Pt7Ni2 [P-31m] / r²SCAN / frequency of the lowest Γ-point optical mode (negative values denote imaginary frequencies): 63.08 cm⁻¹
lanthanum zinc silicide LaZn$_{3}$Si [No. 42] / SOGGA / density of electronic states g(E) within roughly 0.4 eV on either side of the Fermi level: 0.285 states/eV per atom
titanium vanadium carbide Ti$_{2}$VC$_{3}$ [No. 71] / GGA-PBEsol / density of electronic states g(E) within roughly 0.2 eV on either side of the Fermi level: 0.331 states/eV per atom / polycrystalline shear modulus in the Voigt-Reuss-Hill approximation: 210.1 GPa / E$_{Hill}$: 506.8 GPa / Drude plasma energy ħω_p averaged over directions: 4.615 eV / ρ$_{0λ}$ averaged over transport directions: 11.49 10⁻¹⁶ Ω m² / polycrystalline Poisson's ratio ν (Hill average): 0.206
ordered HgS$_{0.25}$Se$_{0.75}$ [No. 115] / GGA-PBEsol / elastic stiffness coefficient c$_{44}$: 21.87 GPa / polycrystalline Poisson's ratio ν (Hill average): 0.376 / longitudinal wave velocity of the polycrystalline aggregate: 3.024 km/s / aggregate shear-wave velocity V$_{S}$: 1.347 km/s / Debye temperature derived from elastic moduli: 149.1 K
Mo-Al compound MoAl$_{2}$ [No. 59], in the TiAl$_{2}$ lattice / HSE / density of electronic states g(E) within roughly 0.2 eV on either side of the Fermi level: 0.488 states/eV per atom
InGaSbAs [No. 129] / HISS / calculated E$_{g}$: 0.00 eV
W-Ag compound W$_{5}$Ag [No. 65], biaxially strained by +2% in the (001) plane, cell otherwise fixed / GGA-PBEsol (remark: without LO-TO splitting) / highest-frequency Γ mode without LO–TO splitting: 191 cm⁻¹
SrYPt2Zn [F222] / HSE / average volume per atom: 23.2 Å³/atom
palladium nickel germanide PdNi$_{2}$Ge$_{4}$ [No. 166], +4.5% biaxial strain parallel to (0001) / r2SCAN+rVV10 / density of electronic states g(E) within roughly 0.2 eV on either side of the Fermi level: 0.343 states/eV per atom / strain energy per atom: 47.21 meV/atom / average in-plane stress (tensile positive): 10.30 GPa
Ba-Sr-Ca-Zn compound Ba$_{6}$SrCa$_{2}$Zn$_{3}$ [No. 35] / mBEEF / density of electronic states g(E) within roughly 0.4 eV on either side of the Fermi level: 1.139 states/eV per atom
FeAsO$_{4}$ [No. 109] / HSE (remark: doubtful: the run may have ended in a false, metastable or unconverged electronic or spin state) / highest spin magnetic moment among all atomic sites: 0.916 μB; vs expt.: FeAsO4 (P21/c): ordered moment = 4.01 μB (for Fe, 4.2 K, time-of-flight neutron powder diffraction)
magnesium vanadium oxide Mg$_{3}$V$_{2}$O$_{8}$ [No. 64], -0.5% biaxial strain parallel to (001) / GGA-PBEsol / average volume per atom: 11.0 Å³/atom